Crystal & Space group & Case & Theory & Remark & Result & expt. \\
\hline
4H-germanium & - & relaxed from P63/mmc & Tersoff (force field) & - & c44 53.63 GPa; VRH Poisson's ratio 0.195; empirical Vickers hardness estimate 8.768 GPa; longitudinal wave speed c_L in a polycrystal 5.361 km/s; transverse elastic wave velocity in the polycrystal 3.301 km/s; Θ_D (elastic) 383.4 K & Ge (Fd-3m): Poisson's ratio = 0.27 (298 K), microindentation hardness = 7.8 GPa, longitudinal speed of sound = 5.41 km/s, transverse speed of sound = 3.1 km/s (293 K), Debye temperature = 374 K \\
trigonal TiPtSe2Te2 & P-3m1 & at p = 2 GPa & PBEsol & - & net magnetic moment μ 0.00 μB/atom & - \\
tetragonal gold thallium selenide (AuTlSe2) & I-4m2 & +0.5% equibiaxial strain in (001) & r2SCAN & - & mean atomic volume 26.0 Å³ per atom & - \\
tetragonal SnSi2Ge3 & I-4m2 & +2% equibiaxial strain in (001) & PET-OMat-S (machine-learned potential) & - & strain-induced change in total energy 5.821 meV atom⁻¹; average in-plane stress (tensile positive) 1.857 GPa & - \\
chalcopyrite magnesium silicon nitride & I-42d & under uniaxial strain of +1.6% in the [001] direction & HSE06 & - & calculated smallest valence-to-conduction band gap at the same k-point 4.964 eV & MgSiN2 (Pna21): smallest direct gap = 6.35 eV (film, optical transmittance) \\
cubic lanthanum iron oxide (LaFe7O12) & Im-3 & - & PBE+U & - & lattice parameter a 7.578 Å & - \\
Fe2CoPd3Ni2 & Pmmm & +1.5% biaxial strain in the (100) plane & LDA & - & lattice parameter a 3.506 Å; unit-cell edge length b 3.762 Å; c 7.341 Å; calculated density 10.41 g/cc; avg. NN distance r_NN 2.500 Å; shortest Pd–neighbor distance in the first coordination shell 2.500 Å & - \\
monoclinic magnesium germanium nitride & P21/c & - & HSE06 & - & calculated smallest valence-to-conduction band gap at the same k-point 3.732 eV & MgGeN2 (Pna21): band gap = 4.28 eV (film, optical transmittance) \\
rhombohedral tantalum tungsten carbide (Ta4WC5) & R-3m & - & PBEsol & - & heat of formation -0.50 eV atom⁻¹ & - \\
CoNiAl & P3m1 & -2.25% biaxial strain in the (10-10) plane, other dimensions held & PBEsol & doubtful & strain-induced change in total energy 15.23 meV atom⁻¹ & - \\
trigonal indium gallium aluminum phosphide (In2GaAlP4) & P3m1 & ordered P3m1 structure with 30% unlike-atom pairs & LDA & doubtful: it includes the strain energy of another functional's geometry & energy per atom referenced to the P3m1-ordered phase with 20% unlike pairs -0.357 meV atom⁻¹ & - \\
FeB-type titanium monosilicide & - & -3.6% uniaxial deformation along [100], cell otherwise fixed & LDA & - & calculated band gap 0.00 eV & unstrained TiSi (Pnma): band gap = 0 eV (metallic, no gap) \\